LaNi9Si4 (I4/mcm): theory against experiment

Lattice constant a
- calculated, DFT (PBE): 7.85 Å
- lab: 7.868 Å (polycrystal, X-ray powder diffraction)

Volume
- calculated, DFT (PBE): 12.58 Å³/atom
- calculated, DFT (PBEsol): 12.21 Å³/atom
- calculated, r2SCAN meta-GGA: 12.33 Å³/atom
- lab: 12.71 Å³/atom (diffraction)